r2SCAN+U gives the (01-12) surface of BeNiAl4O8 (R-3m) (remark: may be polar) a specific surface energy of 1.8 J/m².

r2SCAN predicts that Ca₁₁Si₄O₁₉ (Cm) has an average volume per atom of 14 Å3/atom.

r2SCAN+rVV10 predicts that the (131) surface of Pd2Ag4Sn (Cmmm) has a specific surface energy of 1.4 J/m².

r2SCAN gives the BaZr₂GeO(001) surface (P4/nmm) a specific surface energy of 0.1 J/m².

r2SCAN gives the TmZrGe₄(013) surface (Amm2) a specific surface energy of 1.2 J/m².

r2SCAN predicts that NaCo₂As₂ (I4/mmm) has an incompressibility of 54 GPa.

r2SCAN gives Mg7Pt23Au4 (Cmmm) a ρ of 17.20 g/cc, an E_hull (compound itself excluded from the hull) of 9 meV atom⁻¹, a cohesive energy per atom of 5.11 eV/atom and a DOS at the Fermi level of 0.69 per eV per atom.

HSE06 predicts that fergusonite yttrium niobate has a magnetic moment per atom of 0.0 Bohr magnetons per atom.

HSE06 gives BaCuB₂O₅ (C2) a calculated smallest direct gap of 4.27 eV.

r2SCAN+rVV10 gives Ra₃Ge₂Si₂Se (Ima2) a shear elastic modulus of 22 GPa and an elastic modulus (E) of 54 GPa.

r2SCAN gives the Mg₅Pd₄Sb₄(110) surface (P-43m) (remark: on the Mg3Pd2Sb2 side of (110), nearest to Pd) an activation barrier Ea for dissociative adsorption of H₂(g) calculated with the r2SCAN functional of 0.18 eV, a dissociation barrier of adsorbed H₂ (r2SCAN) of 0.31 eV, an energy of the H₂ dissociation transition state with the r2SCAN functional of 0.18 eV and a dissociative chemisorption energy of H₂ with fragments on neighbouring sites at the r²SCAN level of -0.02 eV.

r2SCAN predicts that L10 NiPt has a formation energy per atom of -0.1 eV/atom. In the lab, Pt0.5Ni0.5 (alloy, Fm-3m) shows a formation enthalpy of -9.264 kJ/mol (298 K, solid solution, from solid Pt and Ni).

HSE06+D3 gives cubic gallium antimonide a calculated smallest direct gap of 1.11 eV, a calculated Eg (with SOC) of 0.86 eV, a ρ of 5.75 g/cc and an E_hull (compound itself excluded from the hull) of -186 meV atom⁻¹. When GaSb (F-43m) is measured, the band gap is 0.72 eV (zinc blende, 300 K, optical absorption), the band gap is 0.73 eV (zinc blende, 300 K, direct) and the density is 5.62 g/cm³ (298 K).

r2SCAN gives zirconium dialuminide (ZrAl₂) (P6/mmm) a ρ of 4.48 g/cc, a cohesive energy per atom of 4.78 eV/atom and a DOS at the Fermi level of 0.348 per eV per atom. When ZrAl2 (C14, MgZn2 type Laves phase, P63/mmc) is measured, the density is 4.56 g/cm³ (calculated from X-ray cell).

r2SCAN predicts that KLiC2 (Pmmn) has an average volume per atom of 17 Å3/atom.

r2SCAN gives the MgPt₂Al₂(01-11) surface (P-3m1) (remark: on (01−11), nearest to Pt) an activation barrier Ea for dissociative adsorption of H₂(g) calculated with the r2SCAN functional of 0.2 eV.

HSE06 predicts that Cu₂MgSiS₄ (I-4) has a magnetic moment per atom of 0.0 Bohr magnetons per atom.

r2SCAN+rVV10 gives the Mg₂CdN₂(01-11) surface (P-3m1) an ionisation energy of 3.4 eV.

HSEsol gives AgCd26Se26At (R3m) a ρ of 5.76 g/cc and an E_hull (compound itself excluded from the hull) of 11 meV atom⁻¹.

r2SCAN+U gives LiFeAs₂O₇ (C2) an average volume per atom of 12 Å3/atom.

the study of doping limits (r2SCAN, against HSE06's band edges) gives NaGe₂N₃ (Cmc2₁) a p-type doping limit above the VBM of 0.97 eV and an n-type doping limit below the conduction band minimum of -0.24 eV.

r2SCAN+rVV10 gives AlSbO₃ (R-3) an average volume per atom of 14 Å3/atom.

r2SCAN+rVV10 predicts that RbLi11TaSb3S16 (P21) has a ρ of 2.76 g/cc, an E_hull (compound itself excluded from the hull) of 32 meV atom⁻¹ and a cohesive energy per atom of 3.71 eV/atom.

r2SCAN+rVV10 predicts that Sn3O2F2 (P21/c) has a magnetic moment per atom of 0.0 Bohr magnetons per atom.